DFT results

Calculations on an isolated sheet of TiPS3 (R-3, #148) (3-layer-thick film) with optB86b-vdW yield a DOS(E_F) of 0.532 states/eV per atom and a spin polarisation in the vicinity of the Fermi level of 25.14 %. With vdW-DF-cx, we obtain for TiW3 (Fm-3m, #225) (remark: doubtful: it includes the strain energy of another functional's geometry) a ΔH_mix from the Im-3m end members W and Ti of -106.6 meV atom⁻¹. With GGA-PBEsol, we obtain for a titanium dopant on a tantalum site in Ta3CN2 (R32, #155) (1 of 12 replaced) a substitution energy of -0.10 eV. With r²SCAN, we obtain for an isolated sheet of ordered TiS1.5Se0.5 (Cm, #8) (1-layer) an IP of 6.54 eV. With r²SCAN, we obtain for a neutral selenium vacancy (site 1 of 2) in ordered PbSe0.8Te0.2 (C2/m, #12) (30-atom host supercell) (remark: doubtful: the k-points may have missed a band edge, or a crossing of bands) a calculated maximum gap around the Fermi energy of 0.763 eV. With RPBE, we obtain for the (100) facet of HgZn2Se3 (Imm2, #44) (8.2 Å thick layer) (remark: doubtful: it includes the strain energy of another functional's geometry) a surface energy per unit area of 0.09 J/m^2. With AM05, we obtain for ordered NaAl0.5In0.5Si2O6 (C2, #5) a calculated maximum gap around the Fermi energy of 4.101 eV and a calculated energy gap between occupied and unoccupied states of 4.101 eV. Calculations on the (10-10) facet of wurtzite AlAs (P63mc, #186) (7.0 Å thick layer) with GGA-PBE yield an IP of 5.39 eV. In experiments on AlAs (F-43m), the ionisation energy is 6 eV. Calculations on the (0001) facet of hexagonal La2O3 (12.1 Å thick layer) with GGA-PBEsol yield a calculated energy band gap of 4.02 eV. In the lab, bulk La2O3 (P-3m1) shows a band gap of 5.4 eV. Calculations on B33 ZrNi (Cmcm) with PW91 yield a cell volume per atom of 16.7 Å³ per atom. As measured, ZrNi (Cmcm) has a volume of 16.65 Å³/atom (diffraction). With GGA-PBEsol, we obtain for Co3Si2 (P-6m2, #187) a net spin moment of 0.27 μB per atom. With WC, we obtain for the (001) facet of ordered Zr0.5Ti0.5O2 (P2/c, #13) (5.1 Å thick layer) an IP of 5.64 eV.